First-principles data

At the DFT-r2SCAN level, the Sc-Ag-Sn compound ScAgSn [Amm2] shows a volume of 20.9 Å³ per atom. When ScAgSn (P-62m) is measured, the volume is 20.94 Å³/atom (293 K, diffraction).

According to WC, GeSi₂ [P3m1] (+2.4% axial strain in the [0001] direction) has a volume of 21.3 Å³ per atom.

At the vdW-DF-cx level, BaSi (barium silicide) [Pnma] shows a volume of 30.3 Å³ per atom. As measured, BaSi (Cmcm) has a volume of 30.97 Å³/atom (diffraction).

At the WC level, the Sr-La-Zn-In compound SrLaZn₃In [P3m1] shows a volume of 24.6 Å³ per atom.